DFT results

optB88-vdW run on CdI2-type SiS2 in P-3m1, +0.75% uniaxial strain along [11-20] finished: volume per atom = 18.9 A^3/atom; vs experiment: unstrained SiS2 (I-42d): volume = 21.34 Å³/atom (diffraction)
r2SCAN run on MnVCo6Ga4 in C2/m (remark: doubtful) finished: density of states within about 0.4 eV of the Fermi energy = 0.498 states/eV per atom, spin polarization near the Fermi level = 13.28 %, maximum phonon frequency at Γ (simulation cell) = 306.8 cm⁻¹, largest single-site spin moment (m_max) = 3.332 μB, MnCo3Ga2–VCo3Ga2 mixing energy (Cmmm endmembers as reference) = -16.66 meV per atom